Computed values

Formula & Symmetry & Case & Method & Remark & Volume [Å³ per atom] & experiment \\
\hline
MoReTe$_{4}$ & No. 187 & - & rev-vdW-DF2 & - & 25.5 & - \\
Au2CuSn3 & Cm & - & r2SCAN & - & 21.6 & - \\
LaAgV2O6 & P4/mmm & pressure: 8 GPa & PBE & - & 11.0 & - \\
SiC & No. 156 & - & MACE-MPA-0 (machine-learned potential) & doubtful: it relaxed to a cell whose proportions differ from the given one's by over 8% & 10.7 & SiC (R3m): volume 10.36 Å³/atom (diffraction) \\